First-principles data

| compound | symmetry | case | theory | remark | result | expt. |
|---|---|---|---|---|---|---|
| GeSi3O8 | P3 | +0.8% uniaxial strain along [0001] | DFT (LDA) | - | mean electron mass 1.30 m_e | - |
| Ti3GeO8 | Cmmm | -1.2% biaxial strain in the (010) plane | GFN1-xTB (tight binding) | doubtful | mean electron mass 1.59 m_e | - |
| ordered Sn0.5Ge0.5Te | R-3m | -1% uniaxial strain along [11-20] | DFT-PBEsol | - | lattice constant c 21.29 Å; density 6.569 g/cm³; mean distance to the nearest neighbour 3.006 Å; shortest distance from Sn to its first shell of neighbours 3.123 Å; longest distance from Sn to its first shell of neighbours 3.126 Å; mean transverse strain 0.288 % | - |
| SnO | - | sheet, +4% uniaxial strain along a shortest lattice vector | DFT-PBEsol | - | mean distance to the nearest neighbour 2.208 Å; height between the outermost atoms 2.353 Å; shortest distance from O to its first shell of neighbours 2.208 Å; longest distance from O to its first shell of neighbours 2.248 Å; transverse strain in the plane -4.241 % | - |
| Ag3Ni | Pm-3m | - | PET-OMat-S (machine-learned potential) | - | bulk modulus 108 GPa | - |
| ZrTiSe2Te2 | - | 2D sheet, on the lattice of HfZrSe2Te2 | BLYP | - | calculated band gap 0.00 eV | - |
| Ti3MoSi3Ge | Pm | - | DFT-r2SCAN | doubtful: it includes the strain energy of another functional's geometry | energy of formation -0.59 eV/atom | - |
| AgInO | C2/m | - | DFT (LDA) | doubtful: it includes the strain energy of another functional's geometry | energy of formation -0.40 eV/atom | - |
| TiZr2SiO8 | Cmmm | -3% uniaxial strain along [100] | DFT-HSE06 | - | calculated smallest direct gap 3.339 eV | - |
| SnTaS3Se | - | 2D sheet | DFT (LDA) | - | density of states within about 0.2 eV of the Fermi level 0.382 states/eV per atom | - |
| ordered PbS0.5Se0.5 | P3m1 | - | PBEsol0 | - | calculated smallest direct gap 2.225 eV | PbS0.5Se0.5 (alloy, Fm-3m): band gap = 0.33 eV (300 K) |
| SnGeC6 | P-42m | - | DFT-HSE06 | - | calculated smallest direct gap 1.829 eV | - |
| SrCaZr2O6 | P4/mmm | - | DFT-PBE | doubtful | hole mass (harmonic mean over directions) 1.264 m_e | - |
| Nb4AsP3 | C2 | - | MS2 | doubtful | density of states within about 0.2 eV of the Fermi level 0.111 states/eV per atom | - |
| Zn3HgBe2S6 | P3m1 | - | MACE-MPA-0+D3(BJ) (machine-learned potential) | - | energy of formation -0.77 eV/atom | - |
| Ga3In4N3Sb4 | Cm | at 1.5 GPa | DFT-PBEsol | - | calculated band gap 0.00 eV | - |
| ordered W0.5Mo0.5O3 | Cmm2 | at 3 GPa | DFT-PBE | doubtful | hole mass (harmonic mean over directions) 1.704 m_e | - |
| ScPb2SbO6 | Fm-3m | - | DFT-PBEsol | - | lowest optical phonon at the zone centre (negative if imaginary) -144.2 cm⁻¹ | - |
| Al2GaP3 | P3m1 | - | DFT-HSE06 | - | calculated band gap 2.25 eV | - |
| SrPbTi2O6 | I4mm | -1.5% uniaxial strain along [100] | PET-MAD-S 1.6+D3(BJ) (machine-learned potential) | - | energy relative to the unstrained cell 2.115 meV/atom; uniaxial stress, positive in tension -3.767 GPa | - |
| AlGaAu | F-43m | +4.5% biaxial strain in the (001) plane | WC | - | volume 19.2 Å³/atom | - |
| RuIr | R-3m | on the lattice of RuNi | DFT-PBEsol | - | resistivity times mean free path, ρλ (in the basal plane) 3.466 10⁻¹⁶ Ω m²; resistivity times mean free path, ρλ (along c) 4.014 10⁻¹⁶ Ω m² | - |
| Ba2Sb | I4/mmm | +5.4% shear strain between [110] and [001] | DFT-PBEsol | - | density of states within about 0.2 eV of the Fermi level 0.599 states/eV per atom | - |
| RuTiSr2O6 | P4/mmm | +1.5% biaxial strain in the (001) plane, other dimensions held | DFT-PBE | - | density of states within about 0.2 eV of the Fermi level 0.377 states/eV per atom; energy relative to the unstrained cell 6.391 meV/atom; mean in-plane stress, positive in tension 5.597 GPa | - |
| Zr2PbBaO6 | Pmm2 | +2.25% shear strain between [001] and [100] | RPBE | - | calculated band gap 3.38 eV | - |
| Mg2TiSn3O10 | Cm | +2.25% biaxial strain in the (001) plane | DFT-PBE | doubtful | hole mass (harmonic mean over directions) 2.363 m_e | - |
| GaAl2N3 | Immm | +0.8% uniaxial strain along [100] | CHGNet 0.3.0+D3(BJ) (machine-learned potential) | - | volume 8.7 Å³/atom | - |
| hexagonal Ge2Sb2Te5 | P-3m1 | +2.4% shear strain between [0001] and [1-100] | rev-vdW-DF2 | - | calculated smallest direct gap 0.277 eV | unstrained Ge2Sb2Te5 (hexagonal, P-3m1): optical gap = 0.5 eV |
| Ru2AsSi | Fm-3m | - | DFT-PBE | - | energy of formation -0.22 eV/atom | - |
| Co3Rh2Ir | Cm | +6.75% shear strain between [010] and [001] | DFT (LDA) | - | density of states within about 0.2 eV of the Fermi level 1.416 states/eV per atom; spin polarisation near the Fermi level 8.79 %; largest spin moment on one atom 1.495 μB | - |
| TiCuKN2 | P-4m2 | - | RPBE | - | hole mass (harmonic mean over directions) 1.615 m_e | - |
| NiPtSi2 | Pm | - | PET-OMat-S (machine-learned potential) | - | volume 13.8 Å³/atom | - |